Simulation summary

With PET-OMAD-S (machine-learned potential), we obtain for Zr2Ge2SeS [P4mm] an elastic constant C44 of 65.00 GPa.
Calculations on ordered GeS$_{0.5}$Se$_{0.5}$ [R$\bar{3}$m, #166] with PET-MAD-S 1.6 (machine-learned potential) yield an elastic constant C44 of 54.95 GPa, a Poisson's ratio (Hill average) of 0.242, a longitudinal speed of sound in a polycrystal of 4.573 km/s, a transverse speed of sound in a polycrystal of 2.668 km/s and an elastic Debye temperature of 318.6 K.
Calculations on Pb2SbCl [P3m1] with GGA-PBEsol yield an elastic constant C44 of -3.49 GPa.
With SevenNet-l3i5 (machine-learned potential), we obtain for ordered AlP$_{0.5}$As$_{0.5}$ [R3m, #160] an elastic constant C44 of 30.83 GPa, a Poisson's ratio (Hill average) of 0.301, a Vickers hardness (empirical estimate) of 5.380 GPa, a longitudinal speed of sound in a polycrystal of 6.438 km/s, a transverse speed of sound in a polycrystal of 3.438 km/s and an elastic Debye temperature of 408.0 K.
Calculations on Ce2SnO6 [P-3m1] with MACE-MPA-0+D3(BJ) (machine-learned potential) yield an elastic constant C44 of 108.9 GPa, a Poisson's ratio (Hill average) of 0.338, a longitudinal speed of sound in a polycrystal of 6.152 km/s, a transverse speed of sound in a polycrystal of 3.046 km/s and an elastic Debye temperature of 437.0 K.
With PET-MAD-S 1.6 (machine-learned potential), we obtain for Zn$_6$STe$_5$ [P$\bar{4}$m2, #115] an elastic constant C44 of 34.42 GPa, a Poisson's ratio (Hill average) of 0.283, a longitudinal speed of sound in a polycrystal of 3.934 km/s, a transverse speed of sound in a polycrystal of 2.164 km/s and an elastic Debye temperature of 239.7 K.
With r²SCAN, we obtain for B2 RhAl an elastic constant C44 of 122.4 GPa, a melting point of 2649 K, a Poisson's ratio (Hill average) of 0.288, a longitudinal speed of sound in a polycrystal of 6.620 km/s, a transverse speed of sound in a polycrystal of 3.609 km/s and an elastic Debye temperature of 507.1 K. As measured, it has a melting point of 2333 K (phase-diagram study by thermal analysis).
Calculations on ordered Sn$_{0.8}$Si$_{0.2}$ [R$\bar{3}$m, #166] with GFN1-xTB (tight binding) yield an elastic constant C44 of 9.91 GPa, a Poisson's ratio (Hill average) of 0.442, a Vickers hardness (empirical estimate) of 1.057 GPa, a longitudinal speed of sound in a polycrystal of 3.567 km/s, a transverse speed of sound in a polycrystal of 1.148 km/s and an elastic Debye temperature of 123.3 K.
With MACE-MPA-0 (machine-learned potential), we obtain for In$_2$AlAs$_3$ [I$\bar{4}$m2, #119] an elastic constant C44 of 35.94 GPa, a Poisson's ratio (Hill average) of 0.320, a Vickers hardness (empirical estimate) of 3.619 GPa, a longitudinal speed of sound in a polycrystal of 4.317 km/s, a transverse speed of sound in a polycrystal of 2.220 km/s and an elastic Debye temperature of 245.5 K.
Calculations on CoCl2 [P-3m1] (on the lattice of CoBr2) with rev-vdW-DF2 yield an elastic constant C44 of 2.62 GPa, a largest spin moment on one atom of 2.509 μB and a Poisson's ratio (Hill average) of 0.175. Experiment gives unstrained CoCl2 (R-3m) an ordered moment of 3 μB (for Co, by neutron diffraction).
With SevenNet-l3i5 (machine-learned potential), we obtain for ScAlAs$_2$ [P4/mmm, #123] an elastic constant C44 of 22.73 GPa, a Poisson's ratio (Hill average) of 0.340, a longitudinal speed of sound in a polycrystal of 5.131 km/s, a transverse speed of sound in a polycrystal of 2.529 km/s and an elastic Debye temperature of 311.8 K.
With PET-OMat-S (machine-learned potential), we obtain for Li$_4$VO$_4$ [I$\bar{4}$, #82] an elastic constant C44 of 29.59 GPa, a Poisson's ratio (Hill average) of 0.337, a longitudinal speed of sound in a polycrystal of 6.373 km/s, a transverse speed of sound in a polycrystal of 3.162 km/s and an elastic Debye temperature of 451.3 K.